LiNbS2 (P63/mmc): theory against experiment

### Volume
| source | value | notes |
|---|---|---|
| HSE06+D3 | 14.62 Å³/atom | calculated |
| lab | 15.49 Å³/atom | diffraction |